Computed values

Formula; Symmetry; System; Method; Remark; Result; experimental value
CuMgSe₂; R3m, rhombohedral; -; RPBE; -; atomic volume 25.7 Å3/atom; -
spinel Zr₃N₄; -; -; MACE-MPA-0 (machine-learned potential); -; bulk modulus B 176 GPa; Zr3N4 (I-43d): bulk modulus 213 GPa (equation of state)
SnSi2; I4/mmm; at 3 GPa; r2SCAN; doubtful: it includes the strain energy of another functional's geometry; enthalpy difference with respect to the Imma structure 346.4 meV per atom; -
KHgAs; P63mc; -; TPSS; doubtful: it includes the strain energy of another functional's geometry; ΔE_f -0.28 eV atom⁻¹; -
PtTe2; P-3m1; -; PBE+D3(BJ); without LO-TO splitting; highest-frequency Γ mode without LO–TO splitting 170 cm⁻¹; -
FeBr2; P42/mnm; -; PBE; "not the ground state; doubtful"; D(E) averaged from about 0.2 eV below to about 0.2 eV above E_F 1.419 states/eV per atom; -
CdTe; I-4m2, tetragonal; using the HgTe cell parameters; r2SCAN; doubtful; D(E) averaged from about 0.2 eV below to about 0.2 eV above E_F 0.326 states/eV per atom; -
Sn₄S₅Se₃; Pm, monoclinic; Pm chemical order, 33% hetero-pairs; HSEsol; doubtful: it includes the strain energy of another functional's geometry; relative energy vs. the Pm ordering with 50% heteroatomic pairs 3.749 meV per atom; -
Pb₂ZrTiO₆; I4/m, tetragonal; (001) in-plane biaxial strain of +3%, no out-of-plane cell relaxation; PBE; -; theoretical smallest direct gap 2.275 eV; -
CdZnSnO₄; Pmc2₁, orthorhombic; under 8 GPa pressure; PBE; -; theoretical bandgap 0.79 eV; -
Ti₄MoN₅; R-3m, rhombohedral; +3% strain applied along the [0001] axis; GFN1-xTB (tight binding); -; "total energy per atom referenced to zero strain 3.507 meV per atom; uniaxial stress (tension positive) 3.351 GPa"; -
In₂GaP₂As; Imm2, orthorhombic; -; PET-OMAD-S (machine-learned potential); -; atomic volume 24.4 Å3/atom; -
Cs₂SnCdI₆; P4/m, tetragonal; -; PBE; -; atomic volume 46.2 Å3/atom; -
ZnSO₄; F-43m, cubic; under 1.5 GPa pressure; SevenNet-l3i5 (machine-learned potential); -; atomic volume 19.8 Å3/atom; ZnSO4 (Pnma) at ambient pressure: volume 11.55 Å³/atom (diffraction)
Bi₂Te₃; -; isolated sheet; PBEsol; -; E_vac − E_CBM 4.47 eV; -
NaLiSc2Te4; P4/mmm; -; PBE; doubtful; D(E) averaged from about 0.2 eV below to about 0.2 eV above E_F 0.150 states/eV per atom; -